DFT results

Crystal	Space group	Case	Functional	V/N [Å3/atom]	expt.
Au3Rh2	I4/mmm, No. 139	-	PET-OMat-S (machine-learned potential)	16.3	-
Pb4S3Se3Sn2	C2/m, No. 12	-	r²SCAN	27.3	-
AlGa3N3P	P3m1, No. 156	-	SevenNet-0 (machine-learned potential)	13.6	-
NiPt3Sb4Sc4	P-43m, No. 215	-	PET-OMAD-S (machine-learned potential)	20.3	-
orthorhombic PtSi	Pnma, No. 62	+3% (100) biaxial strain	HSE	15.4	unstrained PtSi (Pnma): volume 14.79 Å³/atom (diffraction)
CaCuPt3Sr	R3m, No. 160	-	r²SCAN	18.7	-
GaPW2	P4mm, No. 99	-	HSEsol	14.2	-
Ag3AsS4	I-42m	-	BEEF-vdW	24.1	Ag3AsS4 (Pmn21): volume 22.33 Å³/atom (diffraction)
Cu2GeMgTe4	I-42m, No. 121	+4.5% (001) biaxial strain	PBEsol+D3(BJ)	27.5	-
F6NO2Pt	Cmmm, No. 65	-	vdW-DF2	13.4	-
AuBe5-type HfNi5	-	-	DFT-LDA	11.5	-
CsLi2NaSe2	P4mm, No. 99	-	GGA-PBEsol	25.8	-